compound & space group & theory & remark & energy of formation [eV per atom] & measured \\
\hline
orthorhombic Sb2Se3 & - & RPBE & it relaxed far from the starting structure & -0.24 & formation enthalpy -127 kJ/mol (orthorhombic) \\
CdI2-type I2Mn & - & vdW-DF2 & - & -0.50 & formation enthalpy -58 kcal/mol (298 K) \\
C15 HfZn2 & - & vdW-DF2 & - & -0.09 & - \\
L12 Pd3Sn & Pm-3m & PBE+D3 & - & -0.55 & - \\
B6ClK3O10 & R3m, #160 & r2SCANh & - & -2.58 & - \\
Rh2S3 & Pbcn & BEEF-vdW & - & -0.45 & formation enthalpy -260 kJ/mol, or -0.54 eV/atom (298 K, thermochemical tables) \\
gamma(H)-Bi2MoO6 & - & PBE0 & - & -1.57 & - \\
Ba3Cs2O14P4 & P2_12_12_1, #19 & vdW-DF2 & - & -2.76 & - \\
layered Cs3I9Sb2 & - & SCAN & - & -0.99 & - \\
CaMg2Bi2 & P-3m1 & r2SCAN+rVV10, corrected for spin-orbit coupling & - & -0.67 & - \\
full-Heusler HfNi2Sn & Fm-3m, #225 & HSE06 & - & -0.56 & - \\
KSb5S8 & Pc & r2SCAN+D3 & - & -0.49 & - \\
Heusler MnNi2Sn & Fm-3m, #225 & revPBE+D3 & D3 may have made this false & -0.22 & formation enthalpy -119 kJ/mol, or -0.308 eV per atom (give or take 0.03, by high-temperature direct reaction calorimetry) \\
tetragonal γ-AlLiO2 & - & vdW-DF3-opt2 & - & -2.91 & formation enthalpy -1188.7 kJ/mol (γ, 298.15 K, solution calorimetry) \\
P-phase NaNbO3 & Pbcm, #57 & r2SCAN+D3 & - & -2.77 & formation enthalpy -1315.9 kJ/mol (298 K) \\
alpha-NbO2 & I4_1/a, #88 & BEEF-vdW, with its ensemble's spread & - & -2.53 & formation enthalpy -188.9 kcal/mol (deformed rutile, 298.15 K, third-law analysis of data at 1177-1361 K, equilibrium with Cr) \\